r²SCAN run on Rb4PdPtC4(010) surface [C2/m, monoclinic], thickness t = 10.7 Å finished: electron affinity = 0.95 eV
DFT-LDA run on InGaS2 [R3m, rhombohedral], nanosheet, 3 monolayers (remark: doubtful) finished: electron affinity = 4.27 eV
GGA-PBEsol run on rutile MgF2 [P42/mnm], (110) surface, 16.4 Å film finished: electron affinity = 2.92 eV
HSE06@PBE run on Pb3SSeTe [P3m1], (11-20) surface, 8.9 Å film finished: electron affinity = 3.44 eV
HSEsol run on CuPt-ordered InGaSb2(11-20) surface, thickness t = 11.4 Å finished: electron affinity = 4.00 eV
GGA-PBE run on GaAl4As5(100) surface [I-4, tetragonal], thickness t = 4.5 Å finished: electron affinity = 4.43 eV
HSE03 run on Si2CGe [I-42d], (110) surface, 3.5 Å film finished: electron affinity = 4.10 eV
GGA-PBEsol run on InP(110) surface, thickness t = 10.4 Å finished: electron affinity = 4.21 eV; vs expt.: electron affinity = 4.38 eV (single crystal, (110) face, photoelectric threshold minus gap)
PBE+D3 run on GeS, nanosheet finished: electron affinity = 3.32 eV
HSE06@PBE run on Ga4AlAs5 [Cm], (11-20) surface, 6.0 Å film finished: electron affinity = 4.59 eV
HSE06@PBE run on HfSiC2 [P3m1], (11-20) surface, 5.0 Å film finished: electron affinity = 2.83 eV
SCAN run on HgTe [F-43m], (110) surface, 11.8 Å film finished: electron affinity = 4.70 eV; vs expt.: HgTe (F-43m): electron affinity = 5.5 eV
HSE06@PBE run on zinc-blende SiC(110) surface, 4.6 Å thick hydrogen-passivated film finished: electron affinity = 2.18 eV
GGA-PBEsol run on YScIn2N4(010) surface [Cm, monoclinic], thickness t = 6.6 Å finished: electron affinity = 3.81 eV
GGA-PBEsol run on InGaPAs [R3m], (11-20) surface, 6.1 Å film finished: electron affinity = 4.80 eV
vdW-DF2 run on ZnGeN2(11-20) surface [R3m, rhombohedral], thickness t = 6.4 Å finished: electron affinity = 5.23 eV
GGA-PBE run on zinc-blende CdS(110) surface [F-43m, cubic], thickness t = 12.6 Å finished: electron affinity = 4.52 eV; vs expt.: CdS (P63mc): electron affinity = 4.8 eV (single crystal, photoemission)
PBE+rVV10L run on In2SeS [R3m, rhombohedral], nanosheet, 2 monolayers (remark: doubtful) finished: electron affinity = 4.53 eV
r²SCAN run on ZnO, (100) film, about 11 Å thick, with Mg for the outermost Zn finished: electron affinity = 3.45 eV
HSE06@PBE run on Ge4Se3Te [Cmc2_1, orthorhombic], nanosheet, 2 monolayers finished: electron affinity = 3.48 eV
PBE+D4 run on AlBN2, (010)-oriented slab, thickness t ≈ 10 Å (ordered-cell indices) finished: electron affinity = 3.11 eV
GGA-PBEsol run on low quartz (SiO2), (0001) face, thickness t = 7.3 Å finished: electron affinity = 4.92 eV; vs expt.: SiO2 (phase not stated): electron affinity = 0.9 eV
LAK run on In2GaAlAs4 [Cm], (010) surface, 4.2 Å film finished: electron affinity = 3.42 eV
r2SCAN+D3(BJ) run on Nb2O5(010) surface [Pmmn, orthorhombic], thickness t = 19.3 Å finished: electron affinity = 4.46 eV; vs expt.: Nb2O5 (phase not stated): electron affinity = 4.25 eV (from conduction band minimum versus vacuum)